Crystal  Symmetry  Method  Volume [Å3/atom]  measured
LiP  P21/c  r2SCAN  15.7  volume 15.58 Å³/atom (diffraction)
Sr<sub>3</sub>Mn<sub>2</sub>As<sub>2</sub>Te<sub>2</sub>  R-3m, rhombohedral  r2SCAN  29.4  -
CaCu<sub>3</sub>As<sub>2</sub>  R-3m, rhombohedral  HSE06+D3  16.8  -
SeOCl<sub>2</sub>  P-1, triclinic  r2SCAN+D4  25.4  -